| formula | symmetry | case | measured | method | computed VBM–CBM gap [eV] |
|---|---|---|---|---|---|
| NbWS₂Se₂ | - | 2D sheet, both in-plane lattice constants changed by -0.75% | - | GFN1-xTB (tight binding) | 0.00 |
| Ce₂ZrO₆ | No. 164 | ε_biax = +1.6% in the (0001) plane, all other strains zero | - | HSE06 | 3.16 |
| C54 TiSi₂ | - | uniaxially strained by +1.5% along [010] | unstrained TiSi2 (Fddd): band gap 0 eV (a metal, no gap) | PBE | 0.00 |
| BaCuRuAs₂ | No. 119 | ε_biax = +1.5% in the (001) plane, all other strains zero | - | r2SCAN | 0.00 |